DFT results

Task: estimate the r²SCAN+U result for alpha-GeMn2O4.
Answer: volume 12 Å3/atom

Task: estimate the r²SCAN+rVV10 result for MoMn3AlAs4 in Ama2.
Answer: volume 18 Å3/atom

Task: estimate the r²SCAN result for Ca3Y2Sb4 in P21/c.
Answer: volume 30 Å3/atom

Q: What does PBEsol give for SiB10P10 in I41md?
A: The volume is 12 Å3/atom.

Task: estimate the r²SCAN+rVV10 result for Cu2Se3 in Pmn21.
Answer: volume 20 Å3/atom

Task: estimate the r²SCAN result for BiLa2S in R-3m.
Answer: volume 31 Å3/atom

Task: estimate the r²SCAN result for Fe3Pd in Fm-3m.
Answer: volume 13 Å3/atom
As measured, Fe3Pd (Pm-3m) has a volume of 13.91 Å³/atom (diffraction).

Q: What does r²SCAN give for Cs2BiH in I4mm?
A: The volume is 51 Å3/atom.

Q: What does r²SCAN+rVV10 give for Cr2SnTe5 in P21/m?
A: The volume is 29 Å3/atom.

Q: What does r²SCAN+rVV10 give for AlP4Ti3 in P63/mmc?
A: The volume is 16 Å3/atom.

Q: What does r²SCAN give for Au2O6Ru in P42/nnm?
A: The volume is 13 Å3/atom.

Q: What does r²SCAN+rVV10 give for AuCuNiSe in Cmcm?
A: The volume is 17 Å3/atom.